Calculations on BiCoO6Sr3 in R-3c with PBE+U yield a lattice constant a of 9.744 Å and a lattice constant c of 11.65 Å.
With PBEsol, we obtain for Sr2ZrNbO6 in P4/mmm (at 3 GPa) a lattice constant a of 4.051 Å, a lattice constant c of 8.119 Å, a density of 5.674 g/cm³, a mean distance to the nearest neighbour of 2.181 Å, a shortest distance from Zr to its first shell of neighbours of 2.026 Å and a longest distance from Zr to its first shell of neighbours of 2.071 Å.
With PBEsol, we obtain for O9Pb3Ti2Zr in Pmm2 (+0.5% biaxial strain parallel to (001)) a lattice constant a of 3.977 Å, a lattice constant b of 11.83 Å, a lattice constant c of 4.251 Å, a density of 7.910 g/cm³, a mean distance to the nearest neighbour of 2.020 Å and a shortest distance from Ti to its first shell of neighbours of 1.757 Å.
With PBE, we obtain for HgMgPb3Te5 in R3m (+1.6% axial strain in the [0001] direction) a lattice constant a of 4.484 Å, a lattice constant c of 56.09 Å, a density of 7.571 g/cm³, a mean distance to the nearest neighbour of 3.147 Å, a shortest distance from Pb to its first shell of neighbours of 3.242 Å and a longest distance from Pb to its first shell of neighbours of 3.312 Å.
With PBE, we obtain for Ba2O3Sr in P-3m1 a lattice constant a of 3.871 Å, a lattice constant c of 9.515 Å, a density of 5.518 g/cm³, a mean distance to the nearest neighbour of 2.723 Å, a shortest distance from O to its first shell of neighbours of 2.668 Å and a longest distance from O to its first shell of neighbours of 2.778 Å.
With PBE+U, we obtain for Cd2F4MnO in Cmcm a lattice constant a of 4.347 Å, a lattice constant b of 11.32 Å and a lattice constant c of 10.84 Å.
With PBE, we obtain for FeMnTe2 in P-3m1 (+1% axial strain in the [0001] direction) a lattice constant a of 4.131 Å, a lattice constant c of 5.379 Å, a density of 7.644 g/cm³, a mean distance to the nearest neighbour of 2.674 Å, a shortest distance from Te to its first shell of neighbours of 2.669 Å and a longest distance from Te to its first shell of neighbours of 2.813 Å.
With PBEsol, we obtain for orthorhombic tridymite (SiO2) in C2221 (+3% uniaxial strain along [010]) a lattice constant a of 5.003 Å, a lattice constant b of 9.143 Å, a lattice constant c of 8.245 Å, a density of 2.116 g/cm³, a mean distance to the nearest neighbour of 1.615 Å and a shortest distance from Si to its first shell of neighbours of 1.610 Å. As measured, SiO2 (C2221) has a = 5.034, b = 8.755, c = 8.212 Å (diffraction, on the paper's own axes). As measured, unstrained SiO2 (α-tridymite, C2221) has a density of 2.26 g/cm³.
With r²SCAN, we obtain for KO6Pb2Sc in Amm2 (under 10 GPa pressure) a lattice constant a of 8.266 Å, a lattice constant b of 5.759 Å, a lattice constant c of 5.895 Å, a density of 7.034 g/cm³, a mean distance to the nearest neighbour of 2.127 Å and a mean distance from the Pb site to its 6 nearest neighbours of 2.105 Å.
Calculations on Ag5Ge2 in R-3m (+1% biaxial strain parallel to (10-10)) with PBEsol yield a lattice constant a of 4.429 Å, a lattice constant c of 21.92 Å, a density of 9.057 g/cm³, a mean distance to the nearest neighbour of 2.666 Å, a shortest distance from Ag to its first shell of neighbours of 2.636 Å and a longest distance from Ag to its first shell of neighbours of 3.467 Å.
Calculations on Bi3AlO6 in R3 with PBE yield a lattice constant a of 5.825 Å, a lattice constant c of 14.93 Å, a density of 8.513 g/cm³, a mean distance to the nearest neighbour of 2.075 Å, a shortest distance from O to its first shell of neighbours of 1.935 Å and a longest distance from O to its first shell of neighbours of 2.021 Å.
Calculations on BaN3Sn in Pm-3m (under 3 GPa pressure) with PBE yield a lattice constant a of 4.257 Å, a density of 6.418 g/cm³, a mean distance to the nearest neighbour of 2.305 Å, a shortest distance from N to its first shell of neighbours of 2.128 Å, a longest distance from N to its first shell of neighbours of 2.128 Å and a change in volume of -2.636 %.
Calculations on S3W in Pm-3m with r²SCAN yield a lattice constant a of 4.666 Å, a density of 4.577 g/cm³, a mean distance to the nearest neighbour of 2.333 Å, a shortest distance from S to its first shell of neighbours of 2.333 Å and a longest distance from S to its first shell of neighbours of 2.333 Å.
Calculations on MoSi7C8 in R3m (at 4 GPa) with PBE yield a lattice constant a of 3.082 Å, a lattice constant c of 61.88 Å, a density of 3.802 g/cm³, a mean distance to the nearest neighbour of 1.892 Å, a shortest distance from Si to its first shell of neighbours of 1.880 Å and a longest distance from Si to its first shell of neighbours of 1.904 Å.
With PBE+D3(BJ), we obtain for Pt2SnTe6 in P-3m1 (-3% axial strain in the [1-100] direction) a lattice constant a of 4.011 Å, a lattice constant c of 16.33 Å, a density of 9.111 g/cm³, a mean distance to the nearest neighbour of 2.782 Å, a shortest distance from Sn to its first shell of neighbours of 2.986 Å and a longest distance from Sn to its first shell of neighbours of 2.995 Å.
Calculations on Hf2O8TiV in Pm (+0.75% biaxial strain parallel to (010)) with PBEsol yield a lattice constant a of 6.223 Å, a lattice constant b of 3.819 Å, a lattice constant c of 9.309 Å, a density of 4.386 g/cm³, a mean distance to the nearest neighbour of 1.874 Å and a shortest distance from Hf to its first shell of neighbours of 1.916 Å.
Calculations on GeNi3Pt3Si2 in I-4m2 (-0.75% biaxial strain parallel to (001)) with PBEsol yield a lattice constant a of 3.748 Å, a lattice constant c of 18.08 Å, a density of 11.64 g/cm³, a mean distance to the nearest neighbour of 2.371 Å, a shortest distance from Si to its first shell of neighbours of 2.342 Å and a longest distance from Si to its first shell of neighbours of 2.382 Å.
With PBEsol, we obtain for a freestanding sheet of NbS8W3 a lattice constant a of 3.195 Å, a lattice constant b of 11.08 Å, a mean distance to the nearest neighbour of 2.402 Å and a height between the outermost atoms of 3.131 Å.
Calculations on ZrTa3Si4 in Pmm2 (at 3 GPa) with PBEsol (remark: doubtful: the cell's symmetry or starting geometry may have kept it from a lower structure) yield a lattice constant a of 3.392 Å, a lattice constant b of 7.836 Å, a lattice constant c of 4.770 Å, a density of 9.776 g/cm³, a mean distance to the nearest neighbour of 2.626 Å and a shortest distance from Ta to its first shell of neighbours of 2.607 Å.
Calculations on C2SiTi3 MAX phase (-1.5% biaxial strain parallel to (0001)) with PBE yield a lattice constant a of 3.026 Å, a lattice constant c of 17.89 Å, a density of 4.581 g/cm³, a mean distance to the nearest neighbour of 2.197 Å, a shortest distance from Ti to its first shell of neighbours of 2.077 Å and a longest distance from Ti to its first shell of neighbours of 2.172 Å. As measured, unstrained C2SiTi3 (P63/mmc) has a = 3.07, c = 17.67 Å and a density of 4.52 g/cm³ (theoretical density from lattice parameters).
Calculations on Al2LaLuO6 in I-42m with r²SCAN yield a lattice constant a of 5.257 Å, a lattice constant c of 7.528 Å, a density of 7.405 g/cm³ and a mean distance to the nearest neighbour of 1.991 Å.
With PBE, we obtain for Ge2Mo in Pnma a lattice constant a of 6.398 Å, a lattice constant b of 3.475 Å, a lattice constant c of 8.635 Å, a density of 8.346 g/cm³ and a mean distance to the nearest neighbour of 2.606 Å. Measurements on it find a = 6.343, b = 3.451, c = 8.582 Å (diffraction, on the paper's own axes). Measurements on Ge2Mo (β, MoSi2 type, I4/mmm) find a density of 8.91 g/cm³ (calculated from X-ray cell).
With r²SCAN, we obtain for HfN4Ti2Zr in Cmmm (+3% biaxial strain parallel to (001)) a lattice constant a of 6.447 Å, a lattice constant b of 9.093 Å, a lattice constant c of 3.071 Å, a density of 7.775 g/cm³, a mean distance to the nearest neighbour of 2.219 Å and a shortest distance from Zr to its first shell of neighbours of 2.257 Å.
With PBE+D3(BJ), we obtain for AlB2GaN4 in Pmm2 a lattice constant a of 2.939 Å, a lattice constant b of 5.254 Å, a lattice constant c of 5.083 Å, a density of 3.689 g/cm³ and a mean distance to the nearest neighbour of 1.688 Å.
With PBEsol, we obtain for α-GeTe in R3m (-1.2% uniaxial strain along [0001]) a lattice constant a of 4.174 Å, a lattice constant c of 10.36 Å, a density of 6.382 g/cm³, a mean distance to the nearest neighbour of 2.834 Å, a shortest distance from Ge to its first shell of neighbours of 2.834 Å and a longest distance from Ge to its first shell of neighbours of 3.108 Å. Experiment gives unstrained GeTe (R3m) a = 4.162, c = 10.672 Å (polycrystal, 295 K, XRD) and a density of 6.19 g/cm³ (298 K).
Calculations on GaHgInSe4 in Aem2 with PBEsol yield a lattice constant a of 8.071 Å, a lattice constant b of 7.989 Å, a lattice constant c of 11.51 Å, a density of 6.273 g/cm³, a mean distance to the nearest neighbour of 2.494 Å and a shortest distance from Se to its first shell of neighbours of 2.403 Å.
Calculations on Ga2NP in P3m1 (+1% biaxial strain parallel to (0001)) with PBE yield a lattice constant a of 3.589 Å, a lattice constant c of 5.880 Å, a density of 4.669 g/cm³, a mean distance to the nearest neighbour of 2.097 Å, a shortest distance from Ga to its first shell of neighbours of 1.979 Å and a longest distance from Ga to its first shell of neighbours of 2.384 Å.
With PBE, we obtain for B4Co3Ni5 in Amm2 (under 6 GPa pressure) a lattice constant a of 4.198 Å, a lattice constant b of 6.983 Å, a lattice constant c of 6.990 Å, a density of 8.322 g/cm³, a mean distance to the nearest neighbour of 2.062 Å and a shortest distance from Ni to its first shell of neighbours of 2.100 Å.
With r²SCAN, we obtain for ScAlO3 in R3c (+2% uniaxial strain along [1-100]) a lattice constant a of 5.135 Å, a lattice constant c of 13.11 Å, a density of 4.052 g/cm³, a mean distance to the nearest neighbour of 1.912 Å, a shortest distance from Al to its first shell of neighbours of 1.865 Å and a longest distance from Al to its first shell of neighbours of 2.000 Å. Measurements on unstrained ScAlO3 (perovskite, Pnma) find a density of 4.28 g/cm³.
Calculations on A15 AuZr3 with PBE yield a lattice constant a of 5.523 Å, a density of 9.275 g/cm³, a mean distance to the nearest neighbour of 2.843 Å, a shortest distance from Zr to its first shell of neighbours of 2.762 Å and a longest distance from Zr to its first shell of neighbours of 3.382 Å. In experiments on it, a = 5.486 Å (diffraction).
With LDA, we obtain for Mo5Ta in P2/m (+3% axial strain in the [010] direction) a lattice constant a of 2.684 Å, a lattice constant b of 4.548 Å, a lattice constant c of 7.611 Å, a density of 11.81 g/cm³, a mean distance to the nearest neighbour of 2.654 Å and a shortest distance from Mo to its first shell of neighbours of 2.624 Å.
Calculations on BiNaS2 in I41/amd (+1% biaxial strain parallel to (001)) with PBEsol yield a lattice constant a of 5.677 Å, a lattice constant c of 11.57 Å, a density of 5.273 g/cm³, a mean distance to the nearest neighbour of 2.803 Å, a shortest distance from Bi to its first shell of neighbours of 2.791 Å and a longest distance from Bi to its first shell of neighbours of 2.841 Å.